[DFT (r2SCAN)] HgZn3Se2Te2 in P3m1, #156, uniaxially strained by -1.5% along [11-20]: lowest optical phonon at the zone centre (negative if imaginary) = 20.27 cm⁻¹
[mBEEF] Pb2CdS2Se in Cm, +3% biaxial strain in the (001) plane, other dimensions held: calculated band gap = 1.71 eV
[hybrid DFT (HSE06)] K4Li4Te3Se in Pm, #6: highest zone-centre vibration of the computed cell = 312.1 cm⁻¹
[DFT (r2SCAN)] chalcopyrite BeSiN2 in I-42d, +0.75% biaxial strain in the (100) plane: energy relative to the unstrained cell = 1.159 meV/atom, mean in-plane stress, positive in tension = 3.233 GPa
[DFT (LDA)] WTi in Fd-3m (remark: doubtful): mean Fermi velocity = 4.245 10⁵ m/s
[optB88-vdW] BaAgSi3 in I4mm, #107: density of states within about 0.2 eV of the Fermi level = 0.247 states/eV per atom
[DFT (LDA)] WVSiN in Pmm2, #25: density of states within about 0.2 eV of the Fermi level = 0.565 states/eV per atom, mean Fermi velocity = 2.699 10⁵ m/s
[PET-OMAD-S+D3(BJ) (machine-learned potential)] stishovite (silica), uniaxially strained by -2% along [100]: mean lattice thermal conductivity at 300 K = 100.1 W/(m K), lattice thermal conductivity across the c axis at 300 K = 84.01 W/(m K), lattice thermal conductivity along the c axis at 300 K = 132.3 W/(m K), mean lattice thermal conductivity at 300 K with a single isotope of each element = 102.7 W/(m K) [measured: unstrained SiO2 (P42/mnm): thermal conductivity 80 W/(m K) (single crystal, 295 K, time-domain thermoreflectance)]
[HISS+SOC] Pb6HgTe7 in I4/mmm, #139: calculated smallest direct gap = 0.338 eV
[DFT-PBEsol] Al4SiO8 in C2/m, #12: formation energy = -2.99 eV/atom
[RS-DDH] Fr2Mn2BrCl5 in Amm2, #38, +2.4% [100] uniaxial strain, lateral dimensions fixed (remark: not the ground state): magnetic moment = 1.00 μB/atom
[DD-RSH-CAM] thortveitite (scandium disilicate) in C2/m, #12, at a pressure of 12 GPa: calculated band gap = 8.89 eV
[PET-OMat-S (machine-learned potential)] Li2MgBrCl3 in Amm2, #38: formation energy = -1.91 eV/atom
[DFT-PBEsol] In3AlP2N2 in Cmm2, #35: density of states within about 0.2 eV of the Fermi level = 0.098 states/eV per atom
[hybrid DFT (HSE06)] TiHfC2 in R-3m: lowest optical phonon at the zone centre (negative if imaginary) = 198.3 cm⁻¹
[PET-OMat-S (machine-learned potential)] Ga2Al2N3As in Cm, #8 (remark: without LO-TO splitting): highest zone-center phonon = 647 cm-1
[hybrid DFT (HSE06)] BaSrPtBr in P2_1/m, #11: elastic Debye temperature = 146.5 K
[DFT (r2SCAN)] Hf3CN2 in Immm, #71, using the Hf3BN2 cell parameters: lowest optical phonon at the zone centre (negative if imaginary) = 122.6 cm⁻¹
[MACE-MPA-0 (machine-learned potential)] TiAuZn in P6_3/mmc, #194 (remark: without LO-TO splitting): highest zone-center phonon = 227 cm-1
[PET-OMat-S+D3(BJ) (machine-learned potential)] CsSrBiBr6 in P312 (remark: without LO-TO splitting): highest zone-center phonon = 158 cm-1
[DFT (r2SCAN)] CrB-type tantalum monoboride, +1.5% shear, axes [100] and [010]: density of states within about 0.2 eV of the Fermi level = 0.201 states/eV per atom, mean Fermi velocity = 6.765 10⁵ m/s, energy relative to the unstrained cell = 1.941 meV/atom, shear stress = 3.723 GPa
[DFT-PBEsol] Rb2SrOsO6 in Fm-3m, #225: electron effective mass = 0.79 m_e
[SevenNet-l3i5 (machine-learned potential)] hexagonal lithium peroxide in P6_3/mmc, #194: volume = 8.4 Å³/atom [measured: volume 8.47 Å³/atom (diffraction)]
[DFT (r2SCAN)] Ga2SeTe2 in Cc, #9: static dielectric constant = 11.4